r²SCAN run on PtAu₂Zn [P4/mmm] finished: mean atomic volume = 15.9 Å3/atom
r²SCAN run on Ti₂SnS₄ [C2/m] finished: mean atomic volume = 21.1 Å3/atom
r²SCAN run on Zr₂RhAl₃ [P6₃/mmc] finished: mean atomic volume = 17.1 Å3/atom
r2SCAN+rVV10 run on MgInSn2Se5 [Cmc21] finished: mean atomic volume = 26.5 Å3/atom
r²SCAN run on AgCmS₂ [P2₁/c] finished: mean atomic volume = 21.3 Å3/atom
r²SCAN run on CaSc2S4 [Cmcm] finished: mean atomic volume = 20.8 Å3/atom [experiment: CaSc2S4 (Pnma): volume 20.63 Å³/atom (diffraction)]
r²SCAN run on Bi6CdO4(PO4)4 [P-1] finished: mean atomic volume = 13.5 Å3/atom
r²SCAN run on Ca₂Rh₂In₃ [C2/m] finished: mean atomic volume = 22.2 Å3/atom
r²SCAN run on ErFe₄B [P6/mmm] finished: mean atomic volume = 12.9 Å3/atom [experiment: volume 12.77 Å³/atom (diffraction)]
r2SCAN+rVV10 run on CsCaTaS₄ [P2₁/m] finished: mean atomic volume = 29.6 Å3/atom
r²SCAN run on BaBiO3 [C2/m] finished: mean atomic volume = 17.0 Å3/atom [experiment: BaBiO3 (R-3): volume 16.58 Å³/atom (diffraction)]
r2SCAN+rVV10 run on La₅InTe₄ [I4/m] finished: mean atomic volume = 34.2 Å3/atom
r²SCAN run on RhPt₂ [I4/mmm] finished: mean atomic volume = 14.9 Å3/atom
r²SCAN run on Hf2Ir [Fd-3m] finished: mean atomic volume = 19.6 Å3/atom
r2SCAN+rVV10 run on Cs2ThPo3 [C2/m] finished: mean atomic volume = 47.6 Å3/atom
r²SCAN run on Li₃ScBr₄Cl₂ [C2] finished: mean atomic volume = 23.9 Å3/atom
r²SCAN run on Zr₄GaC₂As [P-6m2] finished: mean atomic volume = 16.8 Å3/atom
r2SCAN+rVV10 run on Rb₆HBr₃F₂ [C2/m] finished: mean atomic volume = 30.6 Å3/atom
r²SCAN run on CaMg2Ga2 [C2/m] finished: mean atomic volume = 23.4 Å3/atom
r²SCAN run on Zr₂CuGa₂ [C2/m] finished: mean atomic volume = 17.5 Å3/atom
r²SCAN run on ScNiZn₄ [Pmma] finished: mean atomic volume = 15.0 Å3/atom
r²SCAN run on Ti₂VSe₄ [Cm] finished: mean atomic volume = 20.1 Å3/atom
r²SCAN run on Ta₂VB₆ [P6/mmm] finished: mean atomic volume = 8.7 Å3/atom
r²SCAN run on Nb₂Mo₄Ge₃C₃ [C2/c] finished: mean atomic volume = 13.6 Å3/atom